PBEsol run on Y12Ni6Sn (Im-3, cubic), neutral antisite tin on the nickel sublattice (Sn_Ni), 38-atom cell, from the pure elements finished: E_f = 0.03 eV
r²SCAN run on PtPdCu6 (P4/mmm, tetragonal), neutral palladium monovacancy (V_Pd), 32-atom cell finished: avg. 1NN radial relaxation around the defect (+ outward, − inward) = -0.051 Å, max. displacement of host atoms = 0.053 Å
PBEsol run on Co5NiSe8 (I-4m2, tetragonal) finished: DOS within ~0.4 eV of EF = 0.613 states/eV per atom
TM run on Ga5AlN5P (Cm), neutral N vacancy (site 3 of 5), 36-atom cell, from the pure elements (remark: doubtful: it includes the strain energy of another functional's geometry) finished: E_f = 2.37 eV
HSE06 run on Zr2N(0 0 1) (I41/amd, tetragonal), 4.8 Å film (remark: doubtful: it includes the strain energy of another functional's geometry) finished: surface energy σ = 1.75 J/m2
r²SCAN run on L12 Ni3Sn (Pm-3m, cubic) finished: calculated band gap = 0.00 eV [expt.: Ni3Sn (P63/mmc): band gap 0 eV (a metal, no gap)]
PBEsol run on TaNb7N12 (Pm) finished: atomic volume = 9.8 Å^3/atom
LDA run on CuB2C8N8, neutral carbon monovacancy (V_C) (site 1 of 3) in a sheet, 19-atom cell finished: total magnetization of the cell = 3 μ_B, maximum atom-resolved spin moment = 1.941 μ_B